Calculated properties

At the vdW-DF-cx level, Pb_Ba× in Ba₂PbTiO₆ [No. 225] (pure-element reservoirs, 30-atom supercell) shows a formation energy of 4.71 eV. At the vdW-DF-cx level, a 2D form of alpha-SnO (1 monolayer) shows a cleavage energy of 0.56 J/m². At the PW91 level, a film with its surfaces parallel to the (001) planes of K (~8 Å thick, outermost K replaced by Pb) shows a computed band gap of 0.00 eV. At the GGA-PBEsol level, NiSi [Pmmn] shows a density of states within about 0.2 eV of the Fermi level of 0.272 states/eV per atom and a mean Fermi velocity of 5.797 10⁵ m/s. At the r²SCAN level, YScAl₂O₆ [No. 44] shows a volume of 9.8 Å³ per atom. At the GGA-PBEsol level, a film with its surfaces parallel to the (111) planes of Fe (thickness ≈ 7 Å) shows a lattice constant a of 3.942 Å, a mean distance to the nearest neighbour of 2.334 Å and a height between the outermost atoms of 6.191 Å. According to GGA-PBE, Sb_Pb in rock-salt PbSe [No. 225] (1 of 16 replaced) (remark: doubtful) has a substitution energy of 1.04 eV. According to LDA, Vac_Ge× in Sc₂Ge₂Te₅ [No. 164] (pure-element reservoirs, 36-atom supercell) (remark: doubtful: it includes the strain energy of another functional's geometry) has a formation energy of 0.43 eV. At the MS2 level, the (11-20) Ga₃PAsSb surface [No. 156] (film 8.1 angstroms in thickness) shows an ionization potential of 5.05 eV. At the HSE06+D3(BJ) level, Geᵢ× in SnGe₂ [No. 187] (36-atom supercell) (remark: doubtful: the step to a band edge, which was taken from another method's bands, may not hold here) shows a computed gap between filled and empty levels of 0.000 eV. According to GGA-PBEsol, the (11-20) surface of TiTaRu4Al2 [R-3m] (8.6 Å film) has a surface energy of 2.76 J/m². At the r2SCAN+rVV10 level, a sheet of TiMoS4 [Cm] (1 layer) (remark: doubtful: it includes the strain energy of another functional's geometry) shows a formation energy of -1.08 eV per atom. According to GGA-PBE, the (001) monoclinic GaAlO₃ surface (film 16.7 angstroms in thickness) has a computed band gap of 1.93 eV. When GaAlO3 (alloy, R-3c) is measured, the band gap is 6.45 eV (film, XPS energy-loss onset). At the GGA-PBE level, the (11-20) surface of TiNbAlC [P-3m1] (6.1 Å film) (remark: doubtful: it includes the strain energy of another functional's geometry) shows a surface energy of 2.53 J/m². According to GGA-PBEsol, AlIn₂As₃ [No. 36] has a mean distance from Al to its 4 nearest neighbours of 2.460 Å. At the HSE06@PBE level, Si2GeO6 [C2] shows a computed band gap of 6.69 eV. According to WC, ordered Hf₀.₅Zr₀.₅N [No. 123] has a density of states within about 0.2 eV of the Fermi level of 0.319 states/eV per atom and a mean Fermi velocity of 9.862 10⁵ m/s. At the rev-vdW-DF2 level, orthorhombic BaCl₂ [No. 62] shows a computed band gap of 4.96 eV. At the LDA level, the (100) LiLaTiO₄ surface [No. 129] (film 9.4 angstroms in thickness) shows a computed smallest direct gap of 2.235 eV. According to PET-OMAD-S+D3(BJ) (machine-learned potential), BiSbSTe₂ [No. 160] has a volume of 27.9 Å³ per atom. According to r²SCAN, WNb3 [Pmmm] (under -0.8% of biaxial strain in the (100) plane ({110} on the underlying cubic axes)) has a density of states within about 0.4 eV of the Fermi level of 0.974 states/eV per atom. At the GGA-PBEsol level, In_Cd in Cu₂CdSiSe₄ [No. 82] (1 of 4 replaced) shows a lattice constant a of 5.632 Å, a lattice constant c of 11.28 Å, a mean distance from the doped site to its 4 nearest neighbours of 2.654 Å and a change in volume per atom of 1.109 %. At the r²SCAN level, LiPd2Sn [Fm-3m] shows a lattice constant a of 6.297 Å. In experiments on LiPd2Sn (Fm-3m), a = 6.264 Å (diffraction). At the GGA-PBEsol level, a sheet of HfPtSSe3 [Cm] (4 layers) (remark: doubtful: the gap is so narrow that the bands may be inverted) shows a hole mass (harmonic mean over directions) of 0.422 m_e. According to GGA-PBE, a neutral Cd vacancy in CdO [Fm-3m] (32-atom cell) has a net spin moment of the cell of 2.027 μB and a largest spin moment on one atom of 0.180 μB. At the r2SCAN+SOC level, HfTaSe₄ [No. 12] shows a density of states within about 0.2 eV of the Fermi level of 0.340 states/eV per atom. According to r²SCAN, HfZrTi₂N₄ [No. 47] has a density of states within about 0.4 eV of the Fermi level of 0.400 states/eV per atom. At the GGA-PBEsol level, Ge substituting for Si in pyrite-type SiP2 [Pa-3] (1 in 8) shows a density of states within about 0.4 eV of the Fermi level of 0.152 states/eV per atom. At the LDA level, SnZnSe₂ [No. 160] shows a formation energy of -0.39 eV per atom. According to SevenNet-0 (machine-learned potential), MgSiO3 [Ibam] has a shear modulus (Hill average) of 32.75 GPa, a Young's modulus (Hill average) of 89.82 GPa, a highest zone-centre vibration of the computed cell of 1075 cm⁻¹, a Poisson's ratio (Hill average) of 0.371, a longitudinal speed of sound in a polycrystal of 8.309 km/s and a transverse speed of sound in a polycrystal of 3.759 km/s. When MgSiO3 (Pbca) is measured, the Poisson's ratio is 0.215 (295 K, Voigt-Reuss-Hill average of measured elastic constants). When MgSiO3 (Pnma) is measured, the longitudinal speed of sound is 11.03 km/s (isotropic average of Brillouin elastic constants) and the transverse speed of sound is 6.56 km/s (isotropic average of Brillouin elastic constants). When MgSiO3 (perovskite) is measured, the shear modulus is 177 GPa (single crystal, aggregate average, Brillouin spectroscopy). When MgSiO3 (phase not stated) is measured, the Young's modulus is 90 GPa (ceramic). At the GGA-PBE level, Vac_Ge× (site 2 of 2) in ordered Ge₀.₇₅Si₀.₂₅O₂ [No. 10] (pure-element reservoirs, 48-atom supercell) shows a formation energy of 11.05 eV. At the r²SCAN level, the (11-20) AuCoAs₂ surface [No. 164] (film 7.7 angstroms in thickness) shows a density of states within about 0.2 eV of the Fermi level of 0.584 states/eV per atom.